DFT results

Formula	Symmetry	Case	Functional	Remark	Calculated Eg [eV]	measured
CHfN2Ti2	I4mm, tetragonal	-2.4% biaxial strain in the (001) plane	PBEsol	-	0.00	-
HfO6SiZr	P3m1, trigonal	on the lattice of HfZrTiO6	GW (G0W0 from PBE)	-	3.77	-
GeHfO8Sn2	Cmm2, orthorhombic	-1.5% uniaxial strain along [100]	r2SCAN	-	2.88	-
CdO6Sn2Zn	R3, rhombohedral	-	PBE	doubtful	1.08	-
N5Sc4Y	I4/m, tetragonal	-1% biaxial strain in the (110) plane	HSE06	-	0.88	-
MnP-type vanadium monoarsenide	-	+1% biaxial strain in the (010) plane	LDA	-	0.00	unstrained VAs (Pnma): band gap = 0 eV (metallic, no gap)
ordered In0.5Ga0.5	I-4m2, tetragonal	-	RPBE	-	0.00	-
2H-copper(I) gallium oxide	P6_3/mmc, hexagonal	-	PBE+D3	-	0.83	CuGaO2 (phase not stated): optical gap = 3.6 eV (direct absorption edge, at F and L points)
β-SnF2	P212121	+2% uniaxial strain along [100]	LDA	-	3.22	-
Hg2ZnTe3	C2	-	LDA	-	0.53	-
GeZrO4	Cmmm	-	GW (G0W0 from LDA)	-	3.07	-
caesium silver bismuth chloride double perovskite	-	-2.4% biaxial strain in the (111) plane	HSE06@PBE	-	2.80	unstrained Cs2AgBiCl6 (double perovskite, Fm-3m): band gap = 2.77 eV